Simulation summary

[PBEsol] Cd1 Pb1 Se2 (space group Cm, monoclinic), on the lattice of PbCdS2: calculated smallest direct gap = 0.979 eV
[PBE0@PBE] Ga1 Nb1 O6 Pb2 (space group P4/mmm, tetragonal): calculated smallest direct gap = 3.352 eV
[PBE+D3] beta-silicon nitride (space group P63/m, hexagonal), +0.75% uniaxial strain along [0001]: calculated smallest direct gap = 4.297 eV [lab value: unstrained Si3N4 (c (cubic), Fd-3m): band gap = 4.8 eV]
[LDA] Al3 Ga1 In2 N6 (space group P3m1, trigonal): calculated smallest direct gap = 2.240 eV
[PBE] Li2 Nb1 O6 Ta1 (space group R-3, rhombohedral), +3% biaxial strain in the (0001) plane: calculated smallest direct gap = 2.813 eV
[PBE0@PBE] Cd2MgSeTe2 (space group P3m1), +1% biaxial strain in the (0001) plane: calculated smallest direct gap = 1.861 eV
[PBE+D3(BJ)] Ga1 In1 S1 Se1 (space group P3m1, trigonal), at 1 GPa: calculated smallest direct gap = 0.609 eV
[GW (G0W0 from PBE)] cubic perovskite barium zirconate: calculated smallest direct gap = 4.852 eV [lab value: smallest direct gap = 4.86 eV (cubic perovskite, UV-visible transmittance)]
[optB88-vdW] Mg1 S2 Sn1 (space group P4/nmm, tetragonal), at 6 GPa: calculated smallest direct gap = 1.016 eV
[HSEsol] wurtzite cadmium sulfide (space group P63mc, hexagonal), on the lattice of HgS: calculated smallest direct gap = 1.979 eV [lab value: unstrained CdS (greenockite, P63mc): band gap = 2.4 eV]
[HSE06] Bi1 Li2 Nb1 O6 (space group R3, rhombohedral): calculated smallest direct gap = 2.926 eV
[PBE0] ordered Mg0.2Zn0.8S (space group R3m, rhombohedral), +1.5% biaxial strain in the (0001) plane: calculated smallest direct gap = 3.891 eV
[RPBE] spinel cadmium aluminate: calculated smallest direct gap = 2.692 eV
[HSE06@PBE] niobium pentoxide (space group Pbam, orthorhombic), at 10 GPa: calculated smallest direct gap = 3.695 eV [lab value: Nb2O5 (orthorhombic, Pbam) at ambient pressure: band gap = 3.5 eV]
[GW (G0W0 from PBE)] ordered GaP0.5As0.5 (space group P-4m2, tetragonal): calculated smallest direct gap = 1.813 eV [lab value: GaP0.5As0.5 (alloy, F-43m): smallest direct gap = 2.04 eV (polycrystal, 1e+17 carriers per cm³, 300 K, electroreflectance)]
[HSE06@PBE] beta-magnesium pyrophosphate: calculated smallest direct gap = 7.656 eV
[PBEsol0] ordered Cd0.8Hg0.2S (space group I-4m2, tetragonal), +4.5% shear strain between [100] and [001]: calculated smallest direct gap = 1.984 eV
[GW (G0W0 from PBE)] Na3Cl2F (space group I4/mmm), on the lattice of Ag3Cl2F: calculated smallest direct gap = 8.288 eV
[HSE06@PBE] w-BN (space group P63mc), -1% biaxial strain in the (11-20) plane: calculated smallest direct gap = 9.998 eV [lab value: BN (hexagonal layered, P63/mmc): smallest direct gap = 6.36 eV (film, 300 K, photocurrent excitation spectroscopy)]
[GLLB-SC] delafossite CuRhO2 (space group R-3m, rhombohedral): calculated smallest direct gap = 2.040 eV
[PBEsol] Rb2CuSbCl6 (space group Fm-3m): calculated smallest direct gap = 1.707 eV
[HSE06@PBE] ordered In0.75Ga0.25P (space group P-43m, cubic): calculated smallest direct gap = 1.558 eV [lab value: In0.75Ga0.25P (P63mc): band gap = 1.6 eV (nanostructure, 10 K, photoluminescence assigned to band-to-band emission)]
[LDA] tungsten disulfide, 2D sheet, +4.5% uniaxial strain along a shortest lattice vector: calculated smallest direct gap = 1.611 eV
[HSE06] BIBO (bismuth triborate), -0.8% uniaxial strain along [001]: calculated smallest direct gap = 5.742 eV